Within mBJ, ordered YSc₀.₅Ga₀.₅N₂ [R-3m] (-4.5% uniaxial strain along [1-100]) (remark: doubtful) is found to have an electron effective mass of 0.47 mₑ.
Within PBEsol, Cd2Sb2O5 [P-3m1] (remark: doubtful) is found to have a density of states within about 0.2 eV of the Fermi energy of 0.074 states/eV per atom.
2H-tungsten(IV) selenide (+1.5% biaxial strain in the (0001) plane) was studied in PBE, where its hole effective mass (harmonic mean over directions) equals 0.820 mₑ. In experiments on WSe2 (monolayer, P63/mmc), the hole mass is 0.45 m_e (monolayer, temperature dependence of Shubnikov-de Haas oscillation amplitude).
AgTaO₃ (silver tantalate) [R-3c] was studied in PBEsol, where its a equals 5.478 Å, its unit cell dimension c equals 13.82 Å, its crystal density equals 9.344 g/cm3, its mean nearest-neighbor separation equals 2.066 Å, its shortest bond length from Ag to its first coordination sphere equals 2.362 Å and its maximum distance from Ag to its first-shell neighbors equals 2.362 Å. Experimentally, AgTaO3 (perovskite type) has a density of 9.244 g/cm³ (X-ray cell volume).
Nb3MoRu4 [Pmmm] was studied in PBEsol, where its V/N equals 15.2 Å³/atom.
Na2Pb2Cl3I3 [P-4m2] was studied in PBE, where its theoretical band gap Eg equals 2.00 eV.
B1 columbium carbide was studied in PBEsol, where its density of states within about 0.2 eV of the Fermi energy equals 0.358 states/eV per atom and its average vF equals 8.206 10⁵ m/s.
Within rev-vdW-DF2, the tin rhenium telluride SnReTe₄ [P-6m2] is found to have a ΔEf of 0.14 eV atom⁻¹.
Within PBE, rock-salt scandium(III) nitride (-0.75% biaxial strain in the (001) plane) is found to have a crystal density of 4.327 g/cm3, a mean nearest-neighbor separation of 2.236 Å, a shortest bond length from N to its first coordination sphere of 2.236 Å, a maximum distance from N to its first-shell neighbors of 2.262 Å and a relative change in the (001) interplanar spacing of 0.406 %. In experiments on unstrained ScN (B1, Fm-3m), the density is 4.21 g/cm³.
intermetallic Ag₂PdAl [P3m1] (at 2.5 GPa) was studied in PBEsol, where its density of states within about 0.2 eV of the Fermi energy equals 0.368 states/eV per atom.
Within revPBE, intermetallic Pt₃Au [Pm-3m] is found to have a V/N of 16.3 Å³/atom.
Within PBE+U, the sodium vanadium rhodium oxide Na₃V₃RhO₈ [C2/m] is found to have a V/N of 11.6 Å³/atom.
Within PBE, AlAsO₄ (aluminum orthoarsenate) [I-4] (+1.6% biaxial strain in the (001) plane) is found to have an electron effective mass of 0.65 mₑ.
Within PBEsol, rock-salt ZrN [Fm-3m] (+3% biaxial strain in the (001) plane, other dimensions held) is found to have a density of states within about 0.2 eV of the Fermi energy of 0.348 states/eV per atom, an average vF of 9.689 10⁵ m/s, an E(ε) − E(0) of 41.04 meV/atom and an average in-plane stress (σxx + σyy)/2 (tensile > 0) of 17.21 GPa.
CuAu-type In₀.₅Ga₀.₅P (-2% biaxial strain in the (001) plane) was studied in PBE, where its V/N equals 23.0 Å³/atom.
Within PBE, MnFeSn4 [I422] is found to have a density of states within about 0.2 eV of the Fermi energy of 0.618 states/eV per atom, a near-EF spin polarization of -17.74 % and a highest spin magnetic moment among all atomic sites of 2.592 μB.
the magnesium ruthenium phosphide MgRuP₂ [R3m] was studied in PET-OMat-S (machine-learned potential), where its ΔEf equals -0.13 eV atom⁻¹.
NbWCO [Pmma] was studied in r2SCAN, where its density of states within about 0.2 eV of the Fermi energy equals 0.484 states/eV per atom.
zinc-blende carborundum (+2% biaxial strain in the (111) plane, other dimensions held) was studied in LDA, where its theoretical Eg (direct) equals 4.328 eV. In experiments on unstrained SiC (3C, F-43m), the smallest direct gap is 6.0 eV (298 K).
Within optB88-vdW, the titanium niobium nitride Ti₂NbN₃ [I4/mmm] (+0.75% biaxial strain in the (001) plane) is found to have a density of states within about 0.2 eV of the Fermi energy of 0.453 states/eV per atom.
Within LAK, ZrVSi4 [P2] (remark: doubtful: it includes the strain energy of another functional's geometry) is found to have a ΔEf of -0.30 eV atom⁻¹.
Within PBE, SrAuAs [P63/mmc] (-1.5% biaxial strain in the (10-10) plane) is found to have a lowest ω_opt(Γ) (< 0 if imaginary) of 50.02 1/cm.
Within r2SCAN, ordered MgSn₀.₅Si₀.₅N₂ [C2] (at 4 GPa) is found to have an a of 9.986 Å, a lattice parameter b of 4.667 Å, a unit cell dimension c of 9.201 Å, a crystal density of 4.400 g/cm3, a mean nearest-neighbor separation of 1.879 Å and a shortest bond length from Mg to its first coordination sphere of 2.038 Å.
Within rev-vdW-DF2, MgGeSn4O6 [P4mm] is found to have an a of 3.843 Å, a unit cell dimension c of 13.75 Å, a crystal density of 5.461 g/cm3, a mean nearest-neighbor separation of 2.149 Å, a shortest bond length from O to its first coordination sphere of 1.977 Å and a maximum distance from O to its first-shell neighbors of 2.260 Å.
Within r2SCAN, NbSiC₂ [Pm] (+3.6% biaxial strain in the (001) plane) is found to have a V/N of 12.5 Å³/atom.
Ga₅AlAs₅Bi [P3m1] was studied in PBEsol, where its compression modulus equals 63 GPa.
Within revPBE, In₂SbBi [P4mm] (at 1.5 GPa) (remark: doubtful) is found to have an average vF of 6.653 10⁵ m/s.
Within vdW-DF-cx, W3PtS8 [P-6m2] is found to have a V/N of 17.9 Å³/atom.
ε-FeSi [P213] was studied in PBE, where its Voigt–Reuss–Hill shear modulus equals 139.1 GPa, its aggregate Young's modulus Y (VRH) equals 344.6 GPa, its elastic stiffness c11 equals 382.1 GPa, its elastic stiffness c12 equals 138.3 GPa and its elastic stiffness c44 equals 151.9 GPa. In experiments on FeSi (P213), the shear modulus is 116.5 GPa (ultrasonic interferometry with synchrotron X-rays), the Young's modulus is 312 GPa (polycrystal, 273 K, flexural resonance), the C11 is 316.7 GPa (single crystal, 300 K), the C12 is 113 GPa (single crystal, 300 K) and the C44 is 139.2 GPa (single crystal, 6.5 K, ultrasonic pulse-echo).
Hf₈Al₄CN₃ [P-3m1] (+3% biaxial strain in the (0001) plane) was studied in SevenNet-l3i5 (machine-learned potential), where its V/N equals 16.9 Å³/atom.
Within PBE+D3(BJ), AgH₄GaO₄ [P2/m] (at 2 GPa) is found to have a theoretical band gap Eg of 1.02 eV.
Fe2Ni3 [P-3m1] was studied in PBE, where its density of states within about 0.2 eV of the Fermi energy equals 1.143 states/eV per atom, its near-EF spin polarization equals -68.05 % and its highest spin magnetic moment among all atomic sites equals 2.548 μB.